YScAlInN₄ (space group #8)
functional: r2SCAN
hole conductivity effective mass (directional harmonic mean): 0.682 m0

ordered Ge₀.₅Si₀.₅O₂ (space group #65), constrained to the SnSiO₄ lattice
functional: PBEsol
remark: without LO-TO splitting
ω_max(Γ): 710 cm^-1

ordered Sn₀.₂₅Si₀.₇₅O₂ (space group #160)
functional: r2SCAN
hole conductivity effective mass (directional harmonic mean): 2.177 m0

cubic LaAlO₃, biaxially strained by +0.5% in the (001) plane
functional: PET-OMat-S (machine-learned potential)
elastic strain energy: 0.577 meV atom⁻¹
average in-plane stress (σ_xx + σ_yy)/2 (tensile > 0): 1.691 GPa

Ta-Mn-Zn-Al compound TaMnZnAl₉ (space group #187)
functional: SevenNet-0 (machine-learned potential)
enthalpy of formation: -0.11 eV atom⁻¹

CaMgAsI (space group Pmm2)
functional: HSE06@PBE
computed VBM–CBM gap: 1.72 eV

GaBNP (space group P-6m2), +1% biaxial strain in the (0001) plane, other dimensions held
functional: HSE06@PBE
computed VBM–CBM gap: 1.38 eV

NiAs-type CrAs (space group P63/mmc)
functional: PBE
magnetization M: 1.13 μB per atom
measured: CrAs (zincblende, F-43m): saturation moment per atom 1.5 μB (film, 300 K, epitaxial on GaAs(001), field in plane, SQUID magnetometry)

ordered Zr₀.₅Ti₀.₅O₂ (space group #65), biaxially strained by +0.8% in the (100) plane
functional: PET-OMAD-S (machine-learned potential)
remark: without LO-TO splitting
ω_max(Γ): 760 cm^-1
measured: unstrained Zr0.5Ti0.5O2 (alloy, Pbcn): highest zone-centre phonon 799 cm⁻¹ (Raman spectroscopy)

scandium gold silicide (ScAuSi) (space group #187)
functional: PBE
computed VBM–CBM gap: 0.00 eV

aluminum sulfide (Al₂S₃) (space group #9)
functional: PBE+D3(BJ)
volume per atom: 20.7 A^3/atom

BiPS₄ (space group #82)
functional: PET-OMAD-S+D3(BJ) (machine-learned potential)
enthalpy of formation: -0.35 eV atom⁻¹

Ag3PS3 (space group R3c)
functional: AM05
electron effective mass: 0.45 m0

zinc vanadium nitride (Zn₄VN₄) (space group #215), pressurized to 10 GPa
functional: TPSS
magnetization M: 0.11 μB per atom

B2 CoGa (space group Pm-3m)
functional: MACE-MPA-0 (machine-learned potential)
volume per atom: 12.0 A^3/atom
measured: volume 11.92 Å³/atom (diffraction)

magnesium tin oxide (MgSn₅O₆) (space group #99), biaxially strained by -0.75% in the (001) plane
functional: r2SCAN+D3(BJ)
elastic strain energy: 1.343 meV atom⁻¹
average in-plane stress (σ_xx + σ_yy)/2 (tensile > 0): -1.490 GPa

GeSiS4 (space group I-4)
functional: PBE
computed VBM–CBM gap: 2.33 eV

rubidium silver oxide (RbAg₃O₂) (space group #164)
functional: r2SCAN+D3(BJ)
remark: doubtful: it includes the strain energy of another functional's geometry
enthalpy of formation: -0.39 eV atom⁻¹

magnesium cadmium zinc oxide (Mg₂CdZnO₄) (space group #38)
functional: PBE
unit-cell parameter a: 3.359 Å
lattice parameter b: 7.982 Å
c lattice constant: 8.338 Å
ρ_calc: 4.315 g/cm3
average nearest-neighbor distance: 2.006 Å

barium strontium titanium oxide (Ba₂SrTi₃O₉) (space group #25), -1.2% strain applied along the [001] axis
functional: PBE
unit-cell parameter a: 3.985 Å
lattice parameter b: 11.95 Å
c lattice constant: 4.098 Å
ρ_calc: 5.529 g/cm3
average nearest-neighbor distance: 2.086 Å
shortest Sr nearest-neighbour distance: 2.686 Å

ordered W₀.₅Mo₀.₅Se₂, freestanding sheet, uniaxially strained in-plane by +1.2%, normal to a shortest lattice vector
functional: PET-OMat-S (machine-learned potential)
elastic strain energy: 1.365 meV atom⁻¹
2D uniaxial stress σ (positive in tension): 1.135 N/m

SrCaZr2O6 (space group Imm2)
functional: LDA
enthalpy of formation: -3.66 eV atom⁻¹

YSi₂TaO₈ (space group #119)
functional: PBE
ε_s: 13.5

tantalum niobium tungsten sulfide (TaNbW₂S₈) (space group #25)
functional: PBE+D3(BJ)
mean density of states in a window of roughly ±0.4 eV centred on E_F: 0.344 states/eV per atom

W-Ag compound W₆Ag (space group #69), biaxially strained by -1.6% in the (100) plane
functional: PET-OMAD-S (machine-learned potential)
elastic strain energy: 8.609 meV atom⁻¹
average in-plane stress (σ_xx + σ_yy)/2 (tensile > 0): -5.578 GPa

cobalt hafnium zirconium silicide (Co₄HfZrSi₄) (space group #65), biaxially strained by +3% in the (001) plane
functional: PBEsol
longest Co bond length in the first coordination shell: 2.248 Å
(001) out-of-plane strain: -1.571 %

rock salt ZnO, +2% [110] uniaxial strain, lateral dimensions fixed
functional: PBEsol
average nearest-neighbor distance: 2.137 Å
shortest O nearest-neighbour distance: 2.137 Å
longest O bond length in the first coordination shell: 2.158 Å

ordered WSe₀.₅Te₁.₅ (space group #164), pressurized to 1 GPa
functional: HSE06@PBE
remark: doubtful: the step to a band edge, which was taken from another method's bands, may not hold here
computed VBM–CBM gap: 0.86 eV

HgZnSeTe (space group #156)
functional: PBE
ρ_calc: 6.543 g/cm3
average nearest-neighbor distance: 2.590 Å
unit-cell parameter a: 4.388 Å
c lattice constant: 7.191 Å
average Hg-site bond length (4 nearest neighbors): 2.750 Å

Bi2AuCuS4 (space group Pm), +1.5% biaxial strain in the (001) plane
functional: PBEsol
volume per atom: 22.6 A^3/atom

ordered Hf₀.₂₅Zr₀.₇₅Si (space group #6)
functional: PBEsol
mean density of states in a window of roughly ±0.2 eV centred on E_F: 0.246 states/eV per atom

rubidium fluoride (RbF) (space group #225), +1% strain applied along the [110] axis
functional: LDA
ε_s: 6.1
measured: unstrained RbF (NaCl structure, Fm-3m): static permittivity 6.5 (300 K, 500 Hz to 20 MHz)